{"compound": "C4H6N4O3Te2", "space_group": "P-1", "method": "HSE06+D3(BJ)", "remark": "doubtful", "directional harmonic mean hole mass ⟨1/mh*⟩⁻¹ [m₀]": 2.813}
{"compound": "MgCdGe2O4", "space_group": "Pmm2", "method": "HSE06+D3", "calculated Eg^dir [eV]": 1.138, "median of the energy distribution of optical transitions [eV]": 4.976}
{"compound": "NiRh2Al3", "space_group": "P-3m1", "method": "WC", "remark": "doubtful: it includes the strain energy of another functional's geometry", "formation energy per atom [eV atom⁻¹]": -0.89}
{"compound": "K2CuAgHf2S6", "space_group": "Amm2", "method": "SCAN", "calculated band gap [eV]": 1.11}
{"compound": "InCuO", "space_group": "R-3m", "method": "MACE-MPA-0 (machine-learned potential)", "remark": "doubtful: it relaxed to a cell whose proportions differ from the given one's by over 8%", "bulk modulus B0 [GPa]": 55}
{"compound": "MgCd3S2Se2", "space_group": "R3m", "system": "(0001) plane strained biaxially by +3%, remaining dimensions unchanged", "method": "rMGGAC", "calculated band gap [eV]": 1.31}
{"compound": "MnCo3Al2", "space_group": "P-3m1", "system": "uniaxial [0001] strain of -1.5%", "method": "PET-OMat-S (machine-learned potential)", "strain energy Es [meV/atom]": 2.827, "σ (uniaxial, tension positive) [GPa]": -5.319}
{"compound": "CaMgCo4", "space_group": "F-43m", "system": "uniaxial [001] strain of +1.5%", "method": "LDA", "calculated band gap [eV]": 0.00}
{"compound": "WZ indium(III) phosphide", "system": "sheared by +0.75% between the [0001] and [1-100] axes", "method": "PBEsol", "directional harmonic mean hole mass ⟨1/mh*⟩⁻¹ [m₀]": 0.148, "strain energy Es [meV/atom]": 0.112, "shearing stress (τ) [GPa]": 0.200, "measured": "InP (P63mc): hole mass = 0.25 m_e (nanostructure, in the basal plane, magneto-photoluminescence up to 29 T)"}
{"compound": "Pd3Si4", "space_group": "C2/m", "system": "under biaxial strain of +2% in the (001) plane", "method": "PBEsol", "remark": "doubtful", "strain energy Es [meV/atom]": 6.417}
{"compound": "Ge4RuP4", "space_group": "P1", "method": "MS2", "remark": "doubtful", "average electron effective mass [m₀]": 0.26}
{"compound": "BaSrZn2Sn2", "space_group": "P-3m1", "method": "rMS-RPBEl", "remark": "doubtful: it includes the strain energy of another functional's geometry", "formation energy per atom [eV atom⁻¹]": -0.54}
{"compound": "BaCdAsF", "space_group": "P4/nmm", "method": "PBEsol+D3(BJ)", "volume per atom [Å^3/atom]": 21.6}
{"compound": "Co4Pt6Ni2CuAu3", "space_group": "P1", "method": "HISS", "calculated band gap [eV]": 0.00}
{"compound": "Mg4Nb2O9", "space_group": "P321", "system": "P321 ordering, 8% unlike pairs", "method": "PBEsol", "volume per atom [Å^3/atom]": 10.8, "measured": "Mg4Nb2O9 (P-3c1): volume = 10.79 Å³/atom (diffraction)"}
{"compound": "L10 FeNi", "space_group": "P4/mmm", "method": "r2SCAN-L", "volume per atom [Å^3/atom]": 11.2, "measured": "volume = 11.49 Å³/atom (diffraction)"}
{"compound": "SiSSe", "space_group": "P21/c", "system": "+2% uniaxial strain along [001]", "method": "r2SCAN+D3(BJ)", "energy at which optical absorption first reaches 10 per micrometre [eV]": 3.790, "reflectance at 589 nm [%]": 17.85, "n(589 nm)": 2.463, "k at 589 nm": 0.000, "n(193 nm)": 2.469, "k at 193 nm": 1.551}
{"compound": "In3Al2As5", "space_group": "R-3m", "method": "PET-MAD-S 1.6 (machine-learned potential)", "volume per atom [Å^3/atom]": 21.0}
{"compound": "Hf2TiS4Se2", "space_group": "Cm", "system": "(001) plane strained biaxially by +1%, remaining dimensions unchanged", "method": "HSE06+D3", "calculated band gap [eV]": 1.12}
{"compound": "Y2Ni3AlGe4", "space_group": "P-4m2", "method": "MACE-MPA-0 (machine-learned potential)", "volume per atom [Å^3/atom]": 16.7}
{"compound": "MgMnTeO6", "space_group": "P312", "method": "PBEsol", "remark": "not the ground state", "directional harmonic mean hole mass ⟨1/mh*⟩⁻¹ [m₀]": 2.996, "VRH shear modulus G [GPa]": 71.31, "Hill Young's modulus EH [GPa]": 181.0, "elastic modulus C11 [GPa]": 301.2, "elastic modulus C12 [GPa]": 117.8, "elastic modulus C13 [GPa]": 65.67}
{"compound": "C8H6F3NO", "space_group": "P-1", "system": "pressure: 1.5 GPa", "method": "r2SCAN+D3(BJ)", "remark": "without LO-TO splitting", "ω_max(Γ) [cm-1]": 3465}
{"compound": "Lu3PbC", "space_group": "Pm-3m", "method": "r2SCAN", "ν_VRH": 0.195, "longitudinal acoustic velocity (polycrystalline average) [km s⁻¹]": 4.040, "polycrystalline shear wave velocity [km s⁻¹]": 2.486, "Debye temperature derived from elastic moduli [K]": 293.1}
{"compound": "Ta2IrO6", "space_group": "P-3m1", "method": "HSE06", "minimum optical phonon frequency ω_min at the Γ point (imaginary modes negative) [cm-1]": 79.65}
{"compound": "Cs2PbZn2S4", "space_group": "C2/m", "system": "-0.8% biaxial strain in the (001) plane", "method": "HSE06", "calculated band gap [eV]": 2.39}
{"compound": "Hf2RuAl3", "space_group": "P63/mmc", "method": "optPBE-vdW", "volume per atom [Å^3/atom]": 17.0}
{"compound": "WTa4C5", "space_group": "R3m", "method": "PET-OMAD-S (machine-learned potential)", "remark": "doubtful: it relaxed to a cell whose proportions differ from the given one's by over 8%", "elastic modulus C11 [GPa]": 253.2, "elastic modulus C12 [GPa]": 387.3, "elastic modulus C13 [GPa]": 74.42, "elastic modulus C33 [GPa]": 197.7, "elastic modulus C44 [GPa]": 70.01}
{"compound": "InAlPAs", "space_group": "Pmm2", "system": "pressure: 3 GPa", "method": "PBEsol", "average electron effective mass [m₀]": 0.29}
{"compound": "GeSiC", "space_group": "P-3m1", "system": "under biaxial strain of -2.4% in the (0001) plane", "method": "r2SCAN+rVV10", "calculated band gap [eV]": 0.00}
{"compound": "BaNiPb2", "space_group": "Cmcm", "system": "uniaxial [100] strain of +0.5%", "method": "r2SCAN", "volume per atom [Å^3/atom]": 28.4}
{"compound": "CaAu2Se2", "space_group": "P-3m1", "method": "PBEsol", "volume per atom [Å^3/atom]": 23.5}
{"compound": "HfWO4", "space_group": "I41md", "method": "SevenNet-0 (machine-learned potential)", "remark": "without LO-TO splitting", "ω_max(Γ) [cm-1]": 615}